Comparing methods with experiment: lattice constant a

MnI2 (P-3m1): lab: 4.16 Å; 4.146 Å (CdI2 type, 298 K); 4.168 Å (hexagonal) | calculated: r2SCAN0 4.171 Å; HSE06 4.17 Å; MS2 4.12 Å; PBEsol 4.051 Å; r2SCAN 4.155 Å; PBE 4.152 Å; LDA 3.987 Å; PBE0 4.168 Å
BaZnGe (P63/mmc): lab: 4.47 Å (XRD); 4.457 Å (diffraction) | calculated: r2SCAN 4.424 Å; PBEsol 4.376 Å
ZrAgCu4 (F-43m): lab: 6.96 Å (polycrystal, X-ray powder diffraction) | calculated: PBEsol 6.905 Å; r2SCAN 6.935 Å
KOs2O6 (Fd-3m): lab: 10.099 Å (β-pyrochlore); 10.101 Å (cubic beta-pyrochlore, X-ray diffraction); 10.107 Å; 10.086 Å (diffraction) | calculated: PBE0 10.07 Å; r2SCAN 10.09 Å; RPBE 10.25 Å; optB86b-vdW 10.13 Å; r2SCANh 10.06 Å; PBEsol 10.07 Å; LDA 10.01 Å; PBE 10.19 Å